Measurements on GeO2 (rutile, P42/mnm) find a band gap of 4.68 eV (10 K, optical absorption).
Q: What does HSE give for ideal beta-cristobalite GeO2?
A: The theoretical Eg is 5.00 eV.

Task: estimate the B1WC result for AgC2N3 [Pnma] (-3% uniaxial strain along [001]).
Answer: theoretical Eg 4.94 eV

Experimentally, unstrained GaN (hexagonal, P63mc) has a band gap of 3.45 eV.
Task: estimate the mBJ result for wurtzite GaN [P63mc] (+2% biaxial strain in the (10-10) plane).
Answer: theoretical Eg 2.80 eV

Task: estimate the HSE06+D3(BJ) result for BiP4S4Sb3 [P1].
Answer: theoretical Eg 1.44 eV

Q: What does PBEsol0 give for MgO6Sr5 [C2/m]?
A: The theoretical Eg is 5.54 eV.

Task: estimate the HSE result for O8TaTi2Y [I-4m2].
Answer: theoretical Eg 4.31 eV

Q: What does HSE give for CNNbTi [P-6m2] (with the lattice vectors of NbMoCN)?
A: The theoretical Eg is 0.00 eV.

Q: What does sX-LDA give for ordered In0.5Ga0.5AsO4 [C2]?
A: The theoretical Eg is 4.66 eV.